{"compound": "platinum (Pt)", "space_group": "R-3m, No. 166", "system": "neutral platinum self-interstitial, +2.4% biaxial (111) strain, 27-atom supercell, elemental reference states", "method": "PET-OMat-S (machine-learned potential)", "formation energy [eV]": 6.0}
{"compound": "TaWMo", "space_group": "Amm2", "system": "(010) surface, 9.0 Å film", "method": "vdW-DF-cx", "remark": "doubtful: the k-mesh, or the interpolation on it, may be too coarse", "density of states within about 0.2 eV of the Fermi level [states/eV per atom]": 0.714}
{"compound": "indium(I) bromide (InBr)", "space_group": "Cmcm, No. 63", "measured": "volume = 32.67 Å³/atom (diffraction)", "method": "GGA-PBEsol", "volume [Å³/atom]": 30}
{"compound": "rhenium nitride tetrachloride (ReNCl₄)", "space_group": "I4, No. 79", "system": "neutral interstitial oxygen atom, 24-site supercell", "method": "LDA", "computed widest gap near the Fermi level [eV]": 0.691, "computed gap between filled and empty levels [eV]": 0.691}